First-principles data

When AgGaS2 (space group I-42d) (on the lattice of AgGaSe2) is calculated with HSE06@PBE, the calculated minimum direct energy gap is 1.703 eV. In experiments on unstrained AgGaS2 (chalcopyrite, I-42d), the band gap is 2.6 eV (direct, approximate).
When tetragonal AlLuLa2O6 (space group P4/mmm) (cell parameters taken from La2ScAlO6) is calculated with AM05, the calculated minimum direct energy gap is 1.019 eV.
We ran DFT-PBE on layered hexagonal aluminum nitride (initially P63/mmc) and found that its calculated minimum direct energy gap is 3.424 eV. Measurements on AlN (F-43m) find a smallest direct gap of 5.93 eV (film, spectroscopic ellipsometry).
When Mg2ZnO3 (space group Pmmm) (at 1.5 GPa) is calculated with mBJ, the calculated minimum direct energy gap is 4.597 eV.